Computed values

Pt2Si [I4/mmm] by DFT (r2SCAN) => density of states within about 0.2 eV of the Fermi level 0.236 states/eV per atom, mean Fermi velocity 11.08 10⁵ m/s
Pt6TiSi2 [P-6], -3% biaxial strain in the (0001) plane, other dimensions held by DFT-PBEsol => density of states within about 0.2 eV of the Fermi level 0.214 states/eV per atom, energy relative to the unstrained cell 47.72 meV/atom, mean in-plane stress, positive in tension -18.59 GPa
CsCl-type HgLu by RPBE => density of states within about 0.2 eV of the Fermi level 0.669 states/eV per atom, mean Fermi velocity 5.556 10⁵ m/s
GeAs2S2Te2 [R-3m, no. 166] by r2SCAN+rVV10 (remark: doubtful) => density of states within about 0.2 eV of the Fermi level 0.083 states/eV per atom
L11 CuNi [R-3m, no. 166] by DFT-PBEsol => density of states within about 0.2 eV of the Fermi level 0.852 states/eV per atom, mean Fermi velocity 3.478 10⁵ m/s, energy relative to the P4/mmm structure -37.49 meV/atom
Mo2GaC MAX phase [P63/mmc], -0.75% biaxial strain in the (0001) plane by DFT-PBE => density of states within about 0.2 eV of the Fermi level 0.551 states/eV per atom
Pd4GeSn [P-6m2, no. 187] by DFT (r2SCAN) => density of states within about 0.2 eV of the Fermi level 0.426 states/eV per atom
Al4Zn [Ccce, no. 68] by vdW-DF (remark: doubtful: the k-mesh, or the interpolation on it, may be too coarse) => density of states within about 0.2 eV of the Fermi level 0.415 states/eV per atom
GaZn4CdOs2 [R-3m, no. 166], at a pressure of 8 GPa by DFT-PBEsol => density of states within about 0.2 eV of the Fermi level 0.372 states/eV per atom
Mn2Sb [P4/nmm], spins ferromagnetic by DFT-PBEsol => density of states within about 0.2 eV of the Fermi level 0.869 states/eV per atom, largest spin moment on one atom 3.021 μB; vs experiment: Mn2Sb (P4/nmm): ordered moment 2.13 μB (single crystal, for Mn, single-crystal neutron diffraction extrapolated to 0 K)
InBP2 [P-4m2, no. 115] by DFT-PBEsol => density of states within about 0.2 eV of the Fermi level 0.024 states/eV per atom, shear modulus (Hill average) 55.68 GPa, Young's modulus (Hill average) 141.1 GPa, elastic constant C11 177.5 GPa, elastic constant C12 39.37 GPa, elastic constant C13 70.23 GPa
Mo3ZrN4 [P-3m1, no. 164] by DFT-PBEsol => density of states within about 0.2 eV of the Fermi level 0.381 states/eV per atom
cadmium germanium nitride [P3m1, no. 156] by DFT-PBEsol => density of states within about 0.2 eV of the Fermi level 0.117 states/eV per atom
NbWS2Se2, sheet, +1.6% biaxial strain in its plane by DFT (r2SCAN) => density of states within about 0.2 eV of the Fermi level 0.433 states/eV per atom
Nb2TaZrN4 [R-3m, no. 166], at a pressure of 12 GPa by PBE+rVV10L => density of states within about 0.2 eV of the Fermi level 0.375 states/eV per atom
CoHfSi2 [Pmmm, no. 47] by DFT (r2SCAN) => density of states within about 0.2 eV of the Fermi level 0.543 states/eV per atom, mean Fermi velocity 4.275 10⁵ m/s
delta-TiCu [P4/mmm], +3.6% uniaxial strain along [100], other dimensions held by DFT (r2SCAN) => density of states within about 0.2 eV of the Fermi level 1.286 states/eV per atom, mean Fermi velocity 3.686 10⁵ m/s, energy relative to the unstrained cell 7.016 meV/atom, uniaxial stress, positive in tension 4.097 GPa
NbMoRu6 [P4/mmm], +3% biaxial strain in the (001) plane by PW91 => density of states within about 0.2 eV of the Fermi level 1.108 states/eV per atom, energy relative to the unstrained cell 29.12 meV/atom, mean in-plane stress, positive in tension 10.03 GPa
GdPtHgMg [F-43m], at 3 GPa by DFT-PBE => density of states within about 0.2 eV of the Fermi level 0.598 states/eV per atom, spin polarisation near the Fermi level -4.52 %, largest spin moment on one atom 6.964 μB
hcp yttrium [P63/mmc, no. 194] by DFT (r2SCAN) => density of states within about 0.2 eV of the Fermi level 1.873 states/eV per atom, mean Fermi velocity 2.808 10⁵ m/s
Al4IrPt3 [R3, no. 146], uniaxial strain ε = -1% along [0001] by revPBE => density of states within about 0.2 eV of the Fermi level 0.439 states/eV per atom
CdGa2SnO6 [P-6m2] by SCAN => density of states within about 0.2 eV of the Fermi level 0.097 states/eV per atom
SnAsGe2 [Pmm2], at 8 GPa by DFT-PBE (remark: doubtful) => density of states within about 0.2 eV of the Fermi level 0.362 states/eV per atom
SbVSe4 [P-6m2, no. 187], +1% axial strain along [11-20] at fixed cross-section by DFT (LDA) => density of states within about 0.2 eV of the Fermi level 0.514 states/eV per atom, spin polarisation near the Fermi level -30.00 %, largest spin moment on one atom 0.994 μB